DFT results

## K3NaAg2SbBi (space group Imm2)
r2SCAN meta-GGA results
electron effective mass: 0.29 electron masses

## MgZn5O6 (space group C222), -1.6% biaxial strain in the (010) plane
vdW-DF-cx results
calculated smallest direct gap: 1.199 eV

## K₄CdAs₂ (space group R3̄m, No. 166)
vdW-DF3-opt2 results
hole mass (harmonic mean over directions): 1.872 m_e

## Ti₂NiF₉ (space group P3̄m1, No. 164)
TM results
remark: doubtful: it includes the strain energy of another functional's geometry
formation energy: -3.02 eV per atom

## Sc2InGaO6 (space group R-3), R-3 order with 33% unlike pairs
DFT-LDA results
calculated band gap: 3.12 eV

## Ge₄SiC₃ (space group Pmm2, No. 25), at p = 4 GPa
r²SCAN+rVV10 results
longest distance from Si to its first shell of neighbours: 1.927 Å
change in volume: -10.08 %

## Ba2MgRhO6 (space group Fm-3m)
HSE06 hybrid DFT results
remark: not the ground state
largest spin moment on one atom: 1.514 μB

## CoPdGeSi₃ (space group R3m, No. 160), lattice parameters set to CoNiGeSi₃ values
DFT (PBEsol) results
density of states within about 0.2 eV of the Fermi level: 0.156 states/eV per atom
shear modulus (Hill average): 47.97 GPa
Young's modulus (Hill average): 134.8 GPa
elastic constant C11: 310.5 GPa
elastic constant C12: 186.1 GPa
elastic constant C13: 207.0 GPa

## Nb₃VS₈ (space group P6̄m2, No. 187)
DFT (PBEsol) results
density of states within about 0.4 eV of the Fermi level: 0.661 states/eV per atom
spin polarisation near the Fermi level: -6.13 %
largest spin moment on one atom: 0.938 μB

## Ir8Li3HgGe4 (space group I4/mmm)
r2SCAN meta-GGA results
density: 15.29 g/cm³
mean distance to the nearest neighbour: 2.564 Å
lattice constant a: 6.036 Å
lattice constant c: 12.22 Å
mean distance from the Hg site to its 8 nearest neighbours: 2.709 Å

## Be₂Zn₃Te₅ (space group R3m, No. 160)
DFT (PBEsol) results
hole mass (harmonic mean over directions): 0.255 m_e

## CaSiP₂O₈ (space group C2/c, No. 15), -2.4% uniaxial deformation along [001]
r2SCAN meta-GGA results
energy relative to the unstrained cell: 3.378 meV/atom
uniaxial stress, positive in tension: -3.646 GPa

## C7H8N4Te (space group P21)
HSE06+D3(BJ) results
formation energy: 0.02 eV per atom

## Pd2AuTe6 (space group P-31m), P-31m order with 33% unlike pairs
r²SCAN+SOC results
remark: doubtful: it includes the strain energy of another functional's geometry
energy relative to the P-31m order with 67% unlike pairs: 5.954 meV/atom

## Sr₃Rh₇Cu₂ (space group R3̄m, No. 166), at p = 2.5 GPa
r2SCAN meta-GGA results
volume: 17.4 Å³ per atom

## Cr₄AgZnSe₈ (space group F4̄3m, No. 216)
HSE06 hybrid DFT results
density of states within about 0.4 eV of the Fermi level: 0.236 states/eV per atom
spin polarisation near the Fermi level: 38.09 %
largest spin moment on one atom: 3.139 μB

## C₇H₁₃Cl₂N (space group P2₁2₁2₁, No. 19), at p = 2 GPa
rVV10 results
calculated band gap: 4.71 eV

## LiCu₂F₆ (space group P321, No. 150)
r2SCAN meta-GGA results
magnetic moment: 0.33 μB per atom

## CeLi₂In (space group Fm3̄m, No. 225)
optPBE-vdW results
formation energy: -0.20 eV per atom

## ZrAgGe2 (space group P4/nmm)
HSE06 hybrid DFT results
remark: doubtful: it includes the strain energy of another functional's geometry
formation energy: -0.41 eV per atom

## NaCl-type lanthanum mononitride
MACE-MPA-0 (machine-learned potential) results
volume: 18.6 Å³ per atom
observed: volume = 18.50 Å³/atom (diffraction)

## 5H-BaCrO₃ (space group P3̄m1, No. 164)
DFT (PBEsol) results
remark: not the ground state
volume: 12.2 Å³ per atom

## AlB₂N₃ (space group Cm, No. 8), at p = 4.5 GPa
rev-vdW-DF2 results
electron effective mass: 0.81 electron masses

## MnTiF6 (space group P-1)
DFT (PBEsol) results
calculated band gap: 1.15 eV

## NiAg2Cu2Ir2 (space group P1), Cm order with 82% unlike pairs
HSE06 hybrid DFT results
calculated band gap: 0.00 eV

## UBi₂O₆ (space group P3̄m1, No. 164), biaxially strained by +1.5% in the (0001) plane
HSE06+BSE results
remark: doubtful
binding energy of the lowest direct exciton: 0.320 eV
energy of the lowest bright exciton: 2.884 eV
refractive index at 589 nm with excitons: 2.767

## PbSi₆CGe₆ (space group Cm, No. 8), biaxially strained by +1% in the (001) plane
BEEF-vdW results
energy relative to the unstrained cell: 1.954 meV/atom
mean in-plane stress, positive in tension: 1.531 GPa

## HgAsP (space group R3m, No. 160)
r2SCAN meta-GGA results
hole mass (harmonic mean over directions): 0.389 m_e

## OsCoSn4 (space group I422)
r2SCAN meta-GGA results
formation energy: 0.11 eV per atom

## Au₃BiTe₄ (space group I4/mmm, No. 139)
DFT (PBEsol) results
formation energy: -0.01 eV per atom

## Ti₂FeCu₉ (space group P4/mmm, No. 123)
r2SCAN meta-GGA results
remark: doubtful
magnetic moment: 0.50 μB per atom

## CaCoNiSi₂ (space group I4̄m2, No. 119)
HSE06 hybrid DFT results
density of states within about 0.4 eV of the Fermi level: 0.445 states/eV per atom